Calculated properties

MgB2GeO6 (R-3, no. 148), shear strain of +4.5% between the [1-100] and [0001] directions by r2SCAN -> electron effective mass 1.06 m_e
ordered Sn0.5Ge0.5O (Pc, no. 7) by r2SCAN+rVV10 -> mean atomic volume 17 A^3/atom
hexagonal La2O3 (P-3m1), +1.5% shear strain between [1-100] and [0001] by TASK (remark: doubtful) -> electron effective mass 1.53 m_e
CuFeO2 (C2/m, no. 12) by LDA+U -> largest on-site spin moment 4.122 Bohr magnetons; vs experiment: ordered moment 4.17 μB (for Fe, 4 K, neutron powder diffraction)
NbRu2Co (Pmm2, no. 25) by PBEsol -> formation energy -0.1 eV/atom
Ni2Cu (P2/m, no. 10) by TM (remark: doubtful: it includes the strain energy of another functional's geometry) -> formation energy 0.0 eV/atom
La2Ni3 (P-3m1) by PBEsol -> formation energy -0.2 eV/atom
TaCoCu4 (F-43m, no. 216) by r2SCAN -> formation energy 0.1 eV/atom
Fe2MnNi (Fm-3m, no. 225), cell parameters taken from Fe2MnPt by HSE06 -> calculated energy band gap 0.0 eV
Mg3Pd4Ga2 (P-3m1, no. 164) by HSE06 -> calculated energy band gap 0.0 eV
LiNbRhIn (F-43m, no. 216) by PBEsol -> electron effective mass 0.30 m_e
FeZn6 (Fm-3m, no. 225), +2% (111) biaxial strain by EV93 -> density of states within about 0.2 eV of the Fermi energy 0.251 states/eV per atom, electron spin polarization in an energy window around E_F 45.04 %